Calculated properties

r²SCAN gives Cr2Tl [I4/mmm] a formation energy of 0.8 eV per atom.
r²SCAN predicts that the ordered Mg0.5Cd0.5Te (11-20) surface [R3m] (11.4 Å thick film) has an electron affinity of 3.5 eV.
LDA gives ordered W0.5Mo0.5 [Cmme] a density of states within about 0.2 eV of the Fermi level of 0.565 states/eV per atom and a mean Fermi velocity of 7.332 10⁵ m/s.
rev-vdW-DF2 gives CdI2-type GeI2 [P-3m1] a lattice constant a of 4.243 Å and a lattice constant c of 6.924 Å. Experimentally, GeI2 (P-3m1) has a = 4.249, c = 6.833 Å (hexagonal, single crystal).
r²SCAN+rVV10 predicts that a neutral missing germanium atom in ordered Sn0.5Ge0.5O [P4/nmm] (relative to the pure elements, supercell of 32 atoms) has a formation energy of 0.8 eV.
LDA gives the BaTl2 (10-11) surface [P6_3/mmc] (8.0 Å thick film) (remark: doubtful: it includes the strain energy of another functional's geometry) a surface energy of 0.8 J/m².
HSE06@PBE gives the (110) surface of rock-salt PbSe [Fm-3m] (8.7 Å film) an electron affinity of 3.4 eV. In experiments on PbSe (Fm-3m), the electron affinity is 4.2 eV.
PBEsol gives the NiFe (11-20) surface [P-6m2] (7.4 Å thick film) (remark: doubtful) a density of states within about 0.2 eV of the Fermi level of 1.065 states/eV per atom and a spin polarisation near the Fermi level of -68.46 %.
HSE06 predicts that a sheet of TiVP2Te6 [C2] (1L) has a largest spin moment on one atom of 2.477 μB.
PET-OMat-S+D3(BJ) (machine-learned potential) predicts that β-Si3N4 [P63/m] has a shear modulus (Hill average) of 117.8 GPa, a Young's modulus (Hill average) of 303.7 GPa, an elastic constant C11 of 408.4 GPa, an elastic constant C12 of 184.2 GPa, an elastic constant C13 of 112.9 GPa and an elastic constant C33 of 522.3 GPa. As measured, it has a shear modulus of 123 GPa (β), a Young's modulus of 304 GPa (β, ceramic, sintered), a C11 of 433 GPa (single crystal, Brillouin scattering), a C12 of 195 GPa (single crystal, Brillouin scattering), a C13 of 127 GPa (single crystal, Brillouin scattering) and a C33 of 600 GPa (β, whiskers).
PBEsol predicts that SrNiO2 [Cmcm] has a lattice constant a of 3.655 Å, a lattice constant b of 16.09 Å, a lattice constant c of 3.701 Å, a density of 5.444 g/cm³, a mean distance to the nearest neighbour of 2.011 Å and a shortest distance between two atoms of 1.862 Å. Experimentally, it has a = 3.581, b = 16.362, c = 3.915 Å (diffraction, on the paper's own axes).
r²SCAN gives Y4CaCdSe8 [F-43m] a volume of 30 Å³ per atom.
PBE gives the zirconia (100) surface [P4_2/nmc] (3.6 Å thick film) a surface energy of 0.8 J/m². In experiments on ZrO2 (tetragonal, P42/nmc), the mean surface energy is 0.9 J/m² (nanostructure, surface enthalpy, nanocrystalline samples, area from XRD crystallite size, oxide melt solution calorimetry).
WC gives a boron atom occupying a silicon lattice site (site 4 of 8) in ordered Ge0.0625Si0.9375 [Amm2] (1 out of 30) (remark: doubtful: it includes the strain energy of another functional's geometry) a substitution energy of 0.7 eV.
r²SCAN+rVV10 predicts that a neutral missing selenium atom in ordered W0.5Mo0.5SeTe [P-6m2] (relative to the pure elements, supercell of 24 atoms) (remark: doubtful: it includes the strain energy of another functional's geometry) has a formation energy of 4.1 eV.
PBEsol predicts that the CoNiCu (110) surface [I4mm] (7.0 Å thick film) has a magnetic moment of 0.8 μB per atom.